Computed values

compound, space group, case, functional, remark, result, expt.
LiSiNO, Pmmn, -, GGA-PBEsol, -, effective mass of electrons 0.54 m₀, -
In2GaAl2N5, Cm, -, evGW@r2SCAN, -, calculated band gap 2.52 eV, -
cesium yttrium thallium selenide (CsY₂TlSe₄), P-6m2, -0.5% strain applied along the [0001] axis, r²SCAN, -, length of lattice vector a 4.208 Å; c lattice constant 16.03 Å; calculated density 5.613 g/cm^3; average nearest-neighbor distance ⟨dNN⟩ 3.028 Å; shortest center-to-vertex distance in the Tl coordination polyhedron 3.330 Å; longest Tl bond length in the first coordination shell 3.330 Å, -
L12 Mn3Ge, Pm-3m, +1.2% uniaxial strain along [001], DFT-LDA, -, net spin moment 1.74 Bohr magnetons per atom, "unstrained Mn3Ge (D0_22, I4/mmm): saturation moment per atom 0.23 μB (298 K, composition Mn3.4Ge)"
TaIr₃ intermetallic, P6₃/mmc, -, HSE, -, average volume per atom 14.6 A^3/atom, TaIr3 (Pm-3m): volume 14.67 Å³/atom (diffraction)
NiAs-type MgTe, -, -, r²SCAN, -, energy difference ΔE with respect to the R3m phase 60.38 meV atom⁻¹, -
Ba3CaSe4, Cmmm, -, SCAN+rVV10, -, formation energy -2.29 eV atom⁻¹, -
lead aluminum tantalum oxide (Pb₂AlTaO₆), Fm-3m, -, r²SCAN, without LO-TO splitting, maximum zone-center phonon frequency (no LO-TO splitting) 833 cm-1, -
HfMnPtRh intermetallic, F-43m, -, PET-OMat-S (machine-learned potential), -, formation energy -0.68 eV atom⁻¹, -
AlLa₂Y intermetallic, P4mm, -, MACE-MPA-0 (machine-learned potential), -, VRH shear modulus G 21.75 GPa; aggregate Young's modulus Y (VRH) 55.07 GPa; elastic stiffness constant C11 67.38 GPa; elastic stiffness constant C12 14.40 GPa; elastic stiffness constant C13 34.50 GPa; elastic stiffness constant C33 52.11 GPa, -
AgSn₂ intermetallic, P6₃/mmc, -, MACE-MPA-0 (machine-learned potential), -, formation energy 0.08 eV atom⁻¹, -
TaWNiCu intermetallic, Pmmm, -, HSE, -, average volume per atom 13.9 A^3/atom, -
TaNb₂W₂Mo intermetallic, Cmmm, -, r²SCAN, -, EPC constant λ 0.395; mean free path of electrons at 300 K 11.06 nm, -
CaYSn2, Amm2, -, r²SCAN, -, calculated density 5.314 g/cm^3; average nearest-neighbor distance ⟨dNN⟩ 3.066 Å; length of lattice vector a 4.277 Å; cell length b 4.657 Å; c lattice constant 11.50 Å; mean distance d_avg of the 2 nearest atoms from the Sn site 2.962 Å, -
ZrNbV₄ intermetallic, F-43m, +0.5% strain applied along the [111] axis, GGA-PBEsol, -, average volume per atom 15.3 A^3/atom, -
MoW₃ intermetallic, Immm, (010) plane strained biaxially by +2%, GGA-PBEsol, -, lowest Γ-point phonon frequency excluding acoustic modes (imaginary reported as negative) 115.1 cm-1, -
SrCu₂Sn₂ intermetallic, C2/m, +1% strain applied along the [001] axis, HSE, -, lowest Γ-point phonon frequency excluding acoustic modes (imaginary reported as negative) 92.50 cm-1, -
CoNiCuSn₂ intermetallic, P3m1, +2% biaxial (11-20) strain at constant perpendicular cell length, CHGNet 0.3.0 (machine-learned potential), -, "elastic strain energy 9.066 meV atom⁻¹; average in-plane normal stress (+ tensile, − compressive) 4.194 GPa", -
iron cobalt boride (Fe₂CoB₂), P2/m, -, DFT-LDA, -, net spin moment 0.87 Bohr magnetons per atom, -
magnesium nitride (Mg₃N₂), P6₃/mmc, -, DFT-LDA, -, average volume per atom 12.2 A^3/atom, -
Y2GeO5, Cmc21, -1% biaxial strain in the (001) plane, GGA-PBEsol, -, static εr 13.9, -
zinc mercury oxide (ZnHgO₂), C2/c, (001) plane strained biaxially by -4.5%, r²SCAN, without LO-TO splitting, maximum zone-center phonon frequency (no LO-TO splitting) 628 cm-1, -
Ba₄PI₅, C2/m, -, r²SCAN, -, average distance from I to its 3 nearest neighbors 3.496 Å, -
W₈NbMo intermetallic, P-1, (001) plane strained biaxially by -4.5%, PET-OMAD-S (machine-learned potential), -, lowest Γ-point phonon frequency excluding acoustic modes (imaginary reported as negative) 137.5 cm-1, -
lead titanium oxide (PbTiO₃), R3m, with the lattice vectors of PbHfO₃, r²SCAN, doubtful: two programs disagree under PBEsol; without LO-TO splitting, maximum zone-center phonon frequency (no LO-TO splitting) 599 cm-1, "unstrained PbTiO3 (tetragonal, P4mm): highest zone-centre phonon 794 cm⁻¹ (single crystal, A1(LO3) mode, Raman)"
Be2ZnHgS4, P-42m, +1% biaxial strain in the (001) plane, PET-OMAD-S (machine-learned potential), without LO-TO splitting, maximum zone-center phonon frequency (no LO-TO splitting) 533 cm-1, -
calcium lanthanum tin nitride (CaLa₂SnN), P4/mmm, -, HSE, -, calculated band gap 0.00 eV, -
barium calcium niobium oxide (Ba₂CaNbO₆), C2/m, -, HSE, doubtful: it includes the strain energy of another functional's geometry, formation energy -2.71 eV atom⁻¹, -
Ta₂MoGa intermetallic, P4/mmm, -, HSE, -, formation energy -0.24 eV atom⁻¹, -
tetradymite-type Bi₂Te₂Se, R-3m, -, evGW@r2SCAN, -, calculated band gap 0.69 eV, "band gap 0.29 eV (maximum of Bi2Te3-Bi2Se3 solid solutions, near this composition)"
La2Co8AlGa, Immm, -, SevenNet-l3i5 (machine-learned potential), doubtful: it relaxed to a cell whose proportions differ from the given one's by over 8%, "speed of sound (shear waves, polycrystal) 2.231 km/s; Debye temperature from elastic constants 303.4 K", -
Co₂Ni₄Pt₃ intermetallic, C2/m, -, GGA-PBEsol, -, bulk modulus B0 246 GPa, -